Calculated properties

[revPBE] silver orthoperiodate [R3̄c, No. 167]: heat of formation = -0.03 eV atom⁻¹
[r²SCAN] CuAu-type IrNb: heat of formation = -0.59 eV atom⁻¹
[PBEsol] Nb₂Cs₃AsSe₁₁ [Cc, No. 9]: heat of formation = -0.76 eV atom⁻¹
[AM05] chromium tetraphosphide [C2/c, No. 15]: heat of formation = -0.38 eV atom⁻¹
[rev-vdW-DF2] rock-salt scandium nitride [Fm3̄m, No. 225]: heat of formation = -2.13 eV atom⁻¹; vs experimental value: formation enthalpy -75 kcal/mol (298 K)
[rVV10] AgAsSe2 [R-3m]: heat of formation = -0.07 eV atom⁻¹; vs experimental value: AgAsSe2 (phase not stated): formation enthalpy -54.4 kJ/mol (298 K, EMF)
[HSE06, corrected for spin-orbit coupling] CdBiO₂Cl [P2₁/m, No. 11]: heat of formation = -1.13 eV atom⁻¹
[optB88-vdW] Cd₂SrSb₂ [P3̄m1, No. 164]: heat of formation = -0.54 eV atom⁻¹
[r2SCAN+rVV10] Cu₂Y [Imma, No. 74]: heat of formation = -0.24 eV atom⁻¹
[PBE] rock-salt strontium telluride: heat of formation = -1.75 eV atom⁻¹
[vdW-DF2] Ni₅Pr [P6/mmm, No. 191]: heat of formation = -0.34 eV atom⁻¹; vs experimental value: formation enthalpy -160.6 kJ/mol (CaCu5 type)
[r2SCAN+rVV10] PbVO₅SeF [Pbca, No. 61]: heat of formation = -1.89 eV atom⁻¹
[MACE-MPA-0 (a learned potential that was trained on PBE), at its own relaxed structure and not DFT's] hexagonal vanadium diboride: heat of formation = -0.74 eV atom⁻¹; vs experimental value: formation enthalpy -0.733 eV per atom (at 298 K, by solute-solvent drop calorimetry)
[B3LYP] manganese metagermanate [Pbca, No. 61]: heat of formation = -1.92 eV atom⁻¹
[PBE0] indium arsenide: heat of formation = -0.37 eV atom⁻¹; vs experimental value: formation enthalpy -58.6 kJ/mol (298 K)
[HSE06+D3] Pt₃Er [Pm3̄m, No. 221]: heat of formation = -1.23 eV atom⁻¹; vs experimental value: formation enthalpy -374.4 kJ/mol (powder, direct synthesis calorimetry)
[r²SCAN] Sr2YTaO6 [P21/c]: heat of formation = -3.47 eV atom⁻¹
[PBE] half-Heusler ZrCoSb [F-43m]: heat of formation = -0.76 eV atom⁻¹
[LDA] thallium(I) telluride [C2/c, No. 15]: heat of formation = -0.22 eV atom⁻¹; vs experimental value: formation enthalpy -92 kJ/mol (298 K)
[r²SCAN] cubic mercuric fluoride: heat of formation = -1.61 eV atom⁻¹; vs experimental value: formation enthalpy -422.6 kJ/mol (fluorite (C1), 298.15 K)
[HSE06] B2 nickel monoaluminide: heat of formation = -0.72 eV atom⁻¹; vs experimental value: formation enthalpy -133 kJ/mol (give or take 0.018, at room temperature, by solution calorimetry)
[PBEsol] Ba₂RbP₅O₁₅ [Pc, No. 7]: heat of formation = -2.54 eV atom⁻¹
[PET-OMat (a learned potential that was trained on PBE), at its own relaxed structure and not DFT's] Ni3Sn-type LaAl3 [P63/mmc]: heat of formation = -0.45 eV atom⁻¹; vs experimental value: formation enthalpy -176 kJ/mol (powder, direct calorimetry)
[PET-OMATPES (a learned potential that was trained on r2SCAN), at its own relaxed structure and not DFT's] spinel manganese ferrite [Fd3̄m, No. 227]: heat of formation = -1.68 eV atom⁻¹; vs experimental value: formation enthalpy -293.5 kcal/mol (spinel, 298 K, galvanic cell EMF)